First-principles data

Formula, Space group, Method, Remark, Computed band gap [eV], experiment
LiH₃As₂O₇, "C2/m, No. 12", HSE06, -, 5.72, -
ZrGeO4, I41/amd, HSE06, -, 6.31, -
CdCuTl₂F₆, "I4/mmm, No. 139", r²SCAN+U, -, 2.70, -
CdMg₂Se₃, "Cc, No. 9", HSE06, -, 2.89, -
ScTa2Fe9, R-3m, r2SCAN, -, 0.00, -
manganese perrhenate, "C2/m, No. 12", HSE06, -, 3.71, -
Rh₄FeCuSe₈, "F-43m, No. 216", HSE06, -, 0.95, -
ZrCuSiAs-type ZnLaAsO, -, HSE06, -, 1.31, "band gap 1.5 eV (tetragonal ZrCuSiAs-type, quoted from earlier work)"
Zr₂ON₂, "P1, No. 1", HSE06, -, 2.91, -
Sn₃CoY, "Cmmm, No. 65", r2SCAN, -, 0.00, -
ordered AuGa₀.₅Al₀.₅, "R3m, No. 160", r2SCAN, -, 0.00, -
MoHoO₄Cl, "C2/m, No. 12", HSE06, 4f levels left out, 3.78, -
PdZnCuO₄, "Imma, No. 74", HSE06, -, 1.95, -
SnCrRh₂, "P4/mmm, No. 123", r2SCAN, -, 0.00, -
HoAsSe, "Pnma, No. 62", HSE06, 4f levels left out, 0.00, -
PbCsPSe₄, "P2₁/m, No. 11", r²SCAN+rVV10, -, 1.85, "PbCsPSe4 (orthorhombic, Pnma): band gap 2.08 eV"